DFT results

Formula  Space group  Theory  Remark  Result  measured
MgNi2O3  Immm, no. 71  r²SCAN+U  -  largest atomic moment 1.67 μB; magnetisation 0.00 T; lead of parallel spins over the best other order -79 meV per magnetic atom  -
Ag8Ru8O27  Pm, no. 6  DFT (r2SCAN)  -  largest atomic moment 1.12 μB; magnetisation 0.03 T; size of the spin polarisation at Fermi level 3 %  -
Rb8Ce2GdTaS12  C2, no. 5  r²SCAN+rVV10  the magnetic order is undecided  largest atomic moment 6.98 μB; magnetisation 0.12 T; lead of parallel spins over the best other order 0.0 meV per magnetic atom  -
Fe2O(NO3)4  Fdd2, no. 43  r²SCAN+U+rVV10  -  largest atomic moment 3.70 μB; magnetisation 0.00 T; lead of parallel spins over the best other order -157 meV per magnetic atom  -
Al5Ta24Se49  Cm, no. 8  r²SCAN+D4  the magnetic order is undecided  largest atomic moment 0.19 μB; magnetisation 0.01 T; size of the spin polarisation at Fermi level 12 %  -
GdO  P3m1, no. 156  r²SCAN+rVV10  the magnetic order is undecided  largest atomic moment 7.60 μB; magnetisation 1.13 T; size of the spin polarisation at Fermi level 30 %; lead of parallel spins over the best other order -13 meV per magnetic atom  -
Sr8HfIr4Ta3O24  P-1, no. 2  DFT (r2SCAN)  the magnetic order is undecided  largest atomic moment 0.16 μB; magnetisation 0.02 T; size of the spin polarisation at Fermi level 82 %; lead of parallel spins over the best other order 8 meV per magnetic atom  -
La13Nd6O28  R3m  DFT (r2SCAN)  4f moments left out  largest atomic moment 0.25 μB  -
RhTi23O48  Cm, no. 8  r²SCAN+U  the magnetic order is undecided  largest atomic moment 0.45 μB  -
CoRuAlSi  Pmmm, no. 47  DFT (r2SCAN)  -  largest atomic moment 0.81 μB; magnetisation 0.00 T; size of the spin polarisation at Fermi level 0.00 %; lead of parallel spins over the best other order -20 meV per magnetic atom  -
NbRuSi2  Pnma  DFT (r2SCAN)  the magnetic order is undecided  largest atomic moment 0.18 μB; magnetisation 0.00 T; size of the spin polarisation at Fermi level 0.00 %; lead of parallel spins over the best other order -1 meV per magnetic atom  -
Th3MnSi5  P6/mmm, no. 191  DFT (r2SCAN)  -  largest atomic moment 2.83 μB; magnetisation 0.00 T; size of the spin polarisation at Fermi level 0.00 %; lead of parallel spins over the best other order -69 meV per magnetic atom  -
Mn  I-43m, no. 217  DFT (r2SCAN)  -  largest atomic moment 3.93 μB; magnetisation 0.30 T; size of the spin polarisation at Fermi level 14 %  ordered moment 0.2 μB (for Mn)
3R-NbS2  -  r²SCAN+rVV10  -  largest atomic moment 0.43 μB; magnetisation 0.00 T; lead of parallel spins over the best other order -9 meV per magnetic atom  -
LiBa2Sn  Pnma  DFT (r2SCAN)  -  largest atomic moment 0.06 μB; magnetisation 0.00 T; size of the spin polarisation at Fermi level 0.00 %; lead of parallel spins over the best other order -36 meV per magnetic atom  -
Ni9SiTe2  P-4m2  DFT (r2SCAN)  the magnetic order is undecided  largest atomic moment 0.51 μB; magnetisation 0.24 T; size of the spin polarisation at Fermi level 28 %; lead of parallel spins over the best other order 0.0 meV per magnetic atom  -
Ni16Si7PoO32  P-43m, no. 215  B3LYP  -  largest atomic moment 1.70 μB; magnetisation 0.00 T; lead of parallel spins over the best other order -2 meV per magnetic atom  -
CaNiP2O7  P-1, no. 2  r²SCAN+U  -  largest atomic moment 1.75 μB; magnetisation 0.00 T; lead of parallel spins over the best other order -2 meV per magnetic atom  -
BaCoSi  P4/nmm, no. 129  DFT (r2SCAN)  -  largest atomic moment 0.05 μB; magnetisation 0.05 T; size of the spin polarisation at Fermi level 44 %  -
EuUS2  R-3m, no. 166  DFT (r2SCAN)  the magnetic order is undecided  largest atomic moment 6.74 μB; magnetisation 1.23 T; size of the spin polarisation at Fermi level 43 %; lead of parallel spins over the best other order 4 meV per magnetic atom  -
FeCoSb  F-43m, no. 216  DFT (r2SCAN)  -  largest atomic moment 3.12 μB; magnetisation 0.97 T; size of the spin polarisation at Fermi level 100 %; lead of parallel spins over the best other order 127 meV per magnetic atom  -
4H-BaMnO3  P6_3/mmc, no. 194  DFT (r2SCAN)  -  largest atomic moment 2.43 μB; magnetisation 0.00 T; lead of parallel spins over the best other order -88 meV per magnetic atom  BaMnO3 (P63cm): ordered moment 1.31 μB (for Mn, at 1.7 K, by neutron diffraction, on a powder)
Fe2Pd7  Fmmm, no. 69  DFT (r2SCAN)  -  largest atomic moment 3.54 μB; magnetisation 0.81 T; size of the spin polarisation at Fermi level 44 %; lead of parallel spins over the best other order 56 meV per magnetic atom  -
Pb4Rh6O19  I23  DFT (r2SCAN)  the magnetic order is undecided  largest atomic moment 0.56 μB; magnetisation 0.00 T; size of the spin polarisation at Fermi level 0.00 %; lead of parallel spins over the best other order -4 meV per magnetic atom  -